First-principles data

r2SCAN meta-GGA predicts that C_{N} (next to 3 Ga and 1 In) in AsGa3InN3 (space group Cm, No. 8) (1 in every 12 substituted) has a lattice constant a of 12.83 Å, a lattice constant b of 3.446 Å, a lattice constant c of 6.053 Å, a mean distance from the doped site to its 4 nearest neighbours of 2.061 Å and a change in volume per atom of -0.016 %.

r2SCAN meta-GGA predicts that PtSbTe (space group P213) has a lattice constant a of 6.604 Å. Experimentally, it has a = 6.48 Å.

r2SCAN meta-GGA predicts that Mg substituting for Ca in CaNiCu4 (space group P-6m2) (16.7% Mg) has a lattice constant a of 4.976 Å, a lattice constant c of 3.965 Å, a mean distance from the doped site to its 18 nearest neighbours of 3.032 Å and a change in volume per atom of -1.171 %.

r2SCAN meta-GGA gives Si substituting for P (site 1 of 2) in Al3P2Sb (space group P-4m2) (1 in 16) a lattice constant a of 4.028 Å, a lattice constant c of 17.26 Å, a mean distance from the doped site to its 4 nearest neighbours of 2.412 Å and a change in volume per atom of 0.450 %.

r2SCAN meta-GGA gives FeNi2Pt (space group Pm, No. 6) a lattice constant a of 5.173 Å, a lattice constant b of 3.649 Å, a lattice constant c of 8.207 Å, a density of 12.48 g/cm³, a mean distance to the nearest neighbour of 2.558 Å and a β of the conventional cell of 108.3 °.

r2SCAN meta-GGA predicts that LiRuO2 (space group Pnnm) has a lattice constant a of 4.977 Å, a lattice constant b of 5.089 Å, a lattice constant c of 2.748 Å, a density of 6.681 g/cm³, a mean distance to the nearest neighbour of 2.052 Å and a mean distance from Li to its 6 nearest neighbours of 2.060 Å.

r2SCAN meta-GGA gives CaO4Y (space group Cm, No. 8) a lattice constant a of 6.658 Å, a lattice constant b of 3.795 Å, a lattice constant c of 6.438 Å, a density of 3.969 g/cm³, a mean distance to the nearest neighbour of 1.936 Å and a mean distance from Ca to its 7 nearest neighbours of 2.420 Å.

r2SCAN meta-GGA gives Si_{Sb} (site 2 of 7) in Al6InSb7 (space group R3m, No. 160) (doped with 14.3% silicon) a lattice constant a of 4.358 Å, a lattice constant c of 74.70 Å, a mean distance from the doped site to its 4 nearest neighbours of 2.544 Å and a change in volume per atom of -3.249 %.